First-principles data

Q: What does r2SCAN meta-GGA give for LiCd2P2 (I4/mmm, No. 139) (on the lattice of LiCu2P2)?
A: The calculated band gap is 0.00 eV.

Q: What does GW (G0W0 from PBE) give for half-Heusler TiNiSn (at 5 GPa)?
A: The calculated band gap is 0.73 eV.

Q: What does HSE06 hybrid DFT give for MgAgAs-type TiPtGe?
A: The calculated band gap is 1.72 eV.

Q: What does DFT (PBE) give for AlB2-type YB2 (at 8 GPa)?
A: The calculated band gap is 0.00 eV.
As measured, YB2 (P6/mmm) at ambient pressure has a band gap of 0 eV (metallic, no gap).

Q: What does DFT (PBE) give for Ti2InB (P6_3/mmc, No. 194)?
A: The calculated band gap is 0.00 eV.

Q: What does DFT (PBE) give for Ti2VCN2 (I4mm, No. 107)?
A: The calculated band gap is 0.00 eV.

Task: estimate the DFT-LDA result for defect chalcopyrite HgAl2Se4 (I-4).
Answer: calculated band gap 1.50 eV

Q: What does HSE06@PBE give for Mg2SiO4 (Fd-3m) (+1.6% biaxial strain in the (001) plane)?
A: The calculated band gap is 6.69 eV.
When unstrained Mg2SiO4 (forsterite, Pnma) is measured, the band gap is 8.8 eV (298 K, approximate value).

Task: estimate the PBE0 result for GaInN2 (I-42d, No. 122).
Answer: calculated band gap 2.21 eV
As measured, In0.5Ga0.5N (alloy, wurtzite, P63mc) has a band gap of 1.75 eV (film, 295 K, optical absorption).

Q: What does GLLB-SC give for B4 ZnO (+0.8% biaxial strain in the (0001) plane)?
A: The calculated band gap is 2.34 eV.
Experimentally, unstrained ZnO (wurtzite, P63mc) has a band gap of 3.2 eV.

Q: What does HSE06 hybrid DFT give for TiSi2C3 (P3m1, No. 156) (+0.75% biaxial strain in the (0001) plane)?
A: The calculated band gap is 2.13 eV.

Q: What does r2SCAN0 give for zinc-blende CdTe?
A: The calculated band gap is 2.55 eV.
In experiments on it, the band gap is 1.49 eV (zincblende, 298 K, direct).

Q: What does PBE+SOC give for TiNbRu2 (P4/mmm, No. 123)?
A: The calculated band gap is 0.00 eV.

Task: estimate the PBE+D3(BJ) result for zinc-blende ZnS (F-43m, No. 216) (-0.8% uniaxial strain along [111]).
Answer: calculated band gap 2.32 eV
Experiment gives unstrained ZnS (sphalerite, F-43m) a band gap of 3.6 eV.

Q: What does HSE06@PBE give for MgZn2Se3 (I-4m2, No. 119)?
A: The calculated band gap is 2.67 eV.

Q: What does HSE06@PBE give for berndtite (SnS2) (P-3m1, No. 164) (+1.6% biaxial strain in the (0001) plane, other dimensions held)?
A: The calculated band gap is 1.94 eV.
In experiments on unstrained SnS2 (P-3m1), the band gap is 2.2 eV (298 K, direct).